Simulation summary

SnZr2S3Se3 (space group #156) / HSE06+D3(BJ) / calculated bandgap 1.05 eV
SrMoF6 (space group P312), +0.8% biaxial strain in the (11-20) plane / hybrid DFT (HSE06) / calculated bandgap 2.28 eV
LiRhSe2 (space group #160) / DFT-LDA / calculated bandgap 0.58 eV
c-TiS2 / hybrid DFT (HSE06) / calculated bandgap 0.25 eV [lab value: TiS2 (C6, P-3m1): optical gap 0.7 eV (298 K, Ti1+xS2, x near 0)]
LiAlS2 (space group #122) / CAM-B3LYP / calculated bandgap 7.54 eV
LuO3 (space group Cmcm), +2% biaxial strain in the (001) plane / hybrid DFT (HSE06) / calculated bandgap 0.00 eV
CaIrGe2 (space group #166) / hybrid DFT (HSE06) / calculated bandgap 0.00 eV
In3GaAl2Sb6 (space group #25) / SOGGA11-X / calculated bandgap 2.35 eV
MgGeO3 ilmenite, uniaxially strained by +1% along [0001] / PBEsol+D3(BJ) / calculated bandgap 3.86 eV [lab value: unstrained MgGeO3 (Pbca): optical gap 5.68 eV (polycrystal, 295 K, diffuse reflectance)]
Y2Se3 (space group #164) / evGW@r2SCAN / calculated bandgap 2.38 eV
ScPOTeSe2 (space group P1) / hybrid DFT (HSE06) / calculated bandgap 1.62 eV
Y2AgC (space group #166) / HISS / calculated bandgap 0.00 eV
KAl2NbO6 (space group #146) / DFT (PBEsol) / calculated bandgap 3.06 eV
Pb5STe4 (space group C2/m) / hybrid DFT (HSE06) / calculated bandgap 1.09 eV
RuCuGa (space group #129) / hybrid DFT (HSE06) / calculated bandgap 0.00 eV
CsPbBr3 (space group Cmcm) / DFT (r2SCAN) / calculated bandgap 3.17 eV